DFT results

Compound  Space group  System  Functional  Remark  Highest-frequency Γ mode without LO–TO splitting [cm-1]  measured
ordered CuBr₀.₇₅Cl₀.₂₅  Pm3̄m  -  PBE  without LO-TO splitting  139  -
L10 NiCu  P4/mmm  -  EAM (force field)  without LO-TO splitting  277  -
ordered Sc₀.₅In₀.₅N  R3̄m  -  PET-OMAD-S+D3(BJ) (machine-learned potential)  without LO-TO splitting  591  -
AgTaS₃  R3c  -  r2SCAN  without LO-TO splitting  461  -
ordered In₀.₅Ga₀.₅As₀.₅Sb₀.₅  Pmm2  -  PBE  without LO-TO splitting  214  -
GeSiO4  Cmmm  +3% uniaxial strain along [010]  PBE  without LO-TO splitting  817  -
Ag₄CuNiSn₂  P4̄m2  -  PET-OMat-S (machine-learned potential)  without LO-TO splitting  169  -
CdSnO₃  R32  +1.5% biaxial strain in the (0001) plane  PBEsol  without LO-TO splitting  598  -
GeS  -  2D form  PET-OMAD-S (machine-learned potential)  without LO-TO splitting  332  -
MnCo₇  Cmm2  -  PET-OMat-S (machine-learned potential)  without LO-TO splitting  273  -
altaite (PbTe)  -  -  PBE  without LO-TO splitting  27  highest zone-centre phonon = 25.81 cm⁻¹ (rocksalt, single crystal, 100 K, inelastic neutron scattering)
AlBP₂  -  2D form  PBEsol  without LO-TO splitting  861  -
ordered W₀.₅Mo₀.₅O₃  P4/nmm  -  PET-OMat-S (machine-learned potential)  without LO-TO splitting  987  -
Co₃InO₆  R3  -  PET-OMat-S (machine-learned potential)  without LO-TO splitting  643  -
Mg₂ZnO₃  P3̄m1  -0.5% uniaxial strain along [0001]  PBEsol  without LO-TO splitting  616  -
GeHf₂O₆  C222  -  PBE  without LO-TO splitting  953  -
breithauptite (NiSb)  P6₃/mmc  +1% biaxial strain in the (0001) plane  PBEsol  without LO-TO splitting  269  -
Y2BiO2  I4/mmm  +1.5% biaxial strain in the (001) plane  r2SCAN  without LO-TO splitting  517  -
Ga₂AlPAs₂  P3m1  +0.5% biaxial strain in the (0001) plane  PBE  without LO-TO splitting  413  -
Co₃Cu₄  R3̄m  -  MEAM (force field)  without LO-TO splitting  231  -
rock-salt CsI  -  +3% biaxial strain in the (001) plane  PET-MAD-S 1.6 (machine-learned potential)  without LO-TO splitting  65  unstrained CsI (Pm-3m): highest zone-centre phonon = 63.7 cm⁻¹ (give or take 1.7)
ReO3-type WO₃  -  +3% biaxial strain in the (001) plane, other dimensions held  PBEsol  without LO-TO splitting  556  -
fluorite-type CoSi2  Fm-3m  -  PBE  without LO-TO splitting  332  -
cubic BaCl2  Fm-3m  +1.5% uniaxial strain along [001], other dimensions held  PBEsol  without LO-TO splitting  162  -